First-principles data

CuLi<sub>2</sub>Sn [Fm-3m, no. 225] | LDA (remark: without LO-TO splitting) | highest Γ-point phonon frequency 401 cm-1
HfSiO<sub>4</sub> (hafnium orthosilicate) [P-6m2, no. 187] | PBEsol (remark: without LO-TO splitting) | highest Γ-point phonon frequency 1176 cm-1 [experiment: HfSiO4 (I41/amd): highest zone-centre phonon = 1022 cm⁻¹ (powder, Raman spectroscopy)]
ZnSnCl<sub>6</sub>, ultrathin sheet | CHGNet 0.3.0 (machine-learned potential) (remark: without LO-TO splitting) | highest Γ-point phonon frequency 272 cm-1
MgAuAl [F-43m, no. 216], on the lattice of LuAuAl | r²SCAN (remark: without LO-TO splitting) | highest Γ-point phonon frequency 204 cm-1
wurtzite CuCl [P63mc], -2% uniaxial strain along [1-100] | GFN1-xTB (tight binding) (remark: without LO-TO splitting) | highest Γ-point phonon frequency 257 cm-1 [experiment: unstrained CuCl (F-43m): highest zone-centre phonon = 173 cm⁻¹ (single crystal, 80 K, Raman)]
ordered InP<sub>0.75</sub>Sb<sub>0.25</sub> [Amm2, no. 38] | GFN1-xTB (tight binding) (remark: without LO-TO splitting) | highest Γ-point phonon frequency 328 cm-1
MgGeO<sub>3</sub> (magnesium metagermanate) [R32, no. 155] | rigid-ion Morse (force field) (remark: without LO-TO splitting) | highest Γ-point phonon frequency 847 cm-1 [experiment: MgGeO3 (R-3): highest zone-centre phonon = 719 cm⁻¹ (powder, 293 K, Raman spectroscopy)]
ordered Hf<sub>0.5</sub>Ti<sub>0.5</sub>N [P4/mmm, no. 123], +3% biaxial strain in the (001) plane, other dimensions held | PET-OMat-S (machine-learned potential) (remark: without LO-TO splitting) | highest Γ-point phonon frequency 514 cm-1